DFT-r2SCAN gives the (110) surface of WBe22 (space group Fd-3m) (ending in half a plane of Be over 2 Be and 5 Be) a work function of 4.71 eV.
DFT-r2SCAN gives a (10$\bar{1}$1)-oriented rhombohedral SrCa$_{2}$Ag$_{2}$Al$_{7}$ surface (space group R$\bar{3}$m, No. 166) (terminated by half a layer of Sr, with Al beneath) a work function of 2.88 eV.
DFT-r2SCAN gives a (10$\bar{1}$1)-oriented rhombohedral ZrFe$_{6}$Ge$_{4}$ surface (space group R$\bar{3}$m, No. 166) (Fe-terminated, with Ge beneath) a work function of 4.58 eV.
DFT-r2SCAN gives a (100)-oriented cubic CuNiCr$_{4}$Se$_{8}$ surface (space group F$\bar{4}$3m, No. 216) (Cr$_{2}$Se$_{4}$-terminated, with Ni beneath) a work function of 5.54 eV.
DFT-r2SCAN predicts that a (0001)-oriented rhombohedral Sm$_{2}$Co$_{5}$Ga$_{2}$ surface (space group R$\bar{3}$m, No. 166) (Co-terminated, with Sm beneath) has a work function of 2.92 eV.
Experiment gives InSe (R3m) a work function of 4.5 eV ((001) face, XPS secondary-electron cutoff). DFT-r2SCAN predicts that a (110)-oriented rock-salt InSe surface (InSe-terminated, with InSe beneath) has a work function of 4.23 eV.
DFT-r2SCAN predicts that the (101) surface of Ti3Cu4 (space group I4/mmm) (ending in Cu over Ti) has a work function of 3.85 eV.
DFT-r2SCAN gives a (110)-oriented tetragonal Tm$_{2}$Au$_{2}$In surface (space group P4/mbm, No. 127) (terminated by 2 In, with Tm beneath) a work function of 4.30 eV.
DFT-r2SCAN gives the (11-20) surface of Zr6SnBi2 (space group P-62m) (ending in Zr over 2 Zr) a work function of 3.47 eV.
DFT-r2SCAN predicts that a (011)-oriented orthorhombic Ta$_{3}$B$_{4}$ surface (space group Immm, No. 71) (terminated by half a layer of Ta, with B beneath) has a work function of 4.50 eV.
DFT-r2SCAN predicts that a (111)-oriented cubic MoZn$_{6}$ surface (space group Fm$\bar{3}$m, No. 225) (MoZn$_{3}$-terminated, with 3 Zn beneath) has a work function of 4.20 eV.
DFT-r2SCAN predicts that the (101) surface of B11 ZrAg (space group P4/nmm) (ending in half a plane of Zr over Ag) has a work function of 3.58 eV.
DFT-r2SCAN predicts that a (110)-oriented cubic Pd$_{3}$In$_{7}$ surface (space group Im$\bar{3}$m, No. 229) (In-terminated, with Pd beneath) has a work function of 4.03 eV.
DFT-r2SCAN predicts that a (0001)-oriented hexagonal YNi$_{2}$Al$_{3}$ surface (space group P6/mmm, No. 191) (YNi$_{6}$Al$_{3}$-terminated, with Y$_{2}$Al$_{6}$ beneath) has a work function of 4.34 eV.
DFT-r2SCAN predicts that a (010)-oriented orthorhombic BaPtGa$_{2}$ surface (space group Cmcm, No. 63) (Ba-terminated, with 2 Ga beneath) has a work function of 1.70 eV.
DFT-r2SCAN gives the (100) surface plane of TbCu4In (space group F-43m) (outermost layer Tb, subsurface 2 Cu) a work function of 2.92 eV.
DFT-r2SCAN predicts that a (101)-oriented tetragonal EuRh$_{2}$P$_{2}$ surface (space group I4/mmm, No. 139) (terminated by half a layer of Eu, with Rh beneath) has a work function of 3.18 eV.
DFT-r2SCAN gives a (0001)-oriented Mg$_{2}$Ni$_{3}$Si Laves phase surface (Mg-terminated, with 3 Ni beneath) a work function of 3.21 eV.
DFT-r2SCAN gives a (100)-oriented cubic perovskite BaBiO$_{3}$ surface (terminated by half a layer of BiO$_{2}$, with BaO beneath) a work function of 4.76 eV.
DFT-r2SCAN gives a (20$\bar{1}$)-oriented monoclinic Ba$_{3}$Ga$_{4}$Si$_{2}$ surface (space group C2/m, No. 12) (Ga-terminated, with Ba beneath) a work function of 3.30 eV.
DFT-r2SCAN predicts that a (110)-oriented tetragonal Co$_{4}$Ga surface (space group I4/m, No. 87) (terminated by half a layer of Ga, with Co beneath) has a work function of 4.52 eV.
DFT-r2SCAN gives a (100)-oriented cubic ordered Zr$_{0.25}$Ti$_{0.75}$N surface (space group Pm$\bar{3}$m, No. 221) (Ti$_{2}$N$_{2}$-terminated, with ZrTiN$_{2}$ beneath) a work function of 2.90 eV.
DFT-r2SCAN predicts that a (100)-oriented cubic Ru$_{2}$AlSn surface (space group Fm$\bar{3}$m, No. 225) (terminated by half a layer of AlSn, with 2 Ru beneath) has a work function of 4.41 eV.
DFT-r2SCAN predicts that the (001) surface of CaPdIn2 (space group Cmcm) (ending in In over CaPd) has a work function of 4.15 eV.